r2SCAN run on Sr3Ce2O6 in C2/m (remark: the magnetic order is undecided) finished: net spin moment = 0.18 μB/atom
r2SCAN+rVV10 run on NiCo2Ta3Te6 in P31m finished: calculated VBM–CBM gap = 0.00 eV
r2SCAN run on Li2Y14IrO14I19 in P-1 finished: net spin moment = 0.00 μB/atom
r2SCAN run on CaY4N4 in P2/m finished: mass per unit volume = 4.94 g/cc, decomposition energy ΔEd (compound minus competing phases) = 120 meV per atom, cohesive energy = 5.81 eV/atom, electronic density of states at the Fermi level N(EF) = 0.21 per eV per atom
r2SCAN run on CsTb7Ni4Cu12Si14Sb2 in P4/mmm finished: K0 = 90 GPa
r2SCAN run on Ga4BN5 in P-4m2 finished: formation energy per atom = -0.62 eV/atom
a hybrid's calculation of manganese's light (HSE06 ΔSCF on r2SCAN+U's structure, scaled to measurement) run on Mg27Te16Se7S4 in F-43m finished: photon energy of Mn(II) emission = 1.71 eV
r2SCAN run on Mg3Sc2Hf3O3N5 in P4/mmm, (001) surface finished: surface formation energy = 1.24 J m-2
HSE06+D3 run on Ag2In2TeS3 in C2 finished: net spin moment = 0.00 μB/atom
r2SCAN+rVV10 run on LiGdHg22Cd8S32 in P-42m finished: formation energy per atom = -0.44 eV/atom
the study of a defect (r2SCAN, against HSE06's band edges) run on BaInI2F in P4/nmm, interstitial H finished: formation energy of the defect with the Fermi level at mid-gap, under growth conditions that favour it = 1.38 eV
r2SCAN run on Sr5Sn2P6 in Pbam, (010) surface finished: surface formation energy = 0.70 J m-2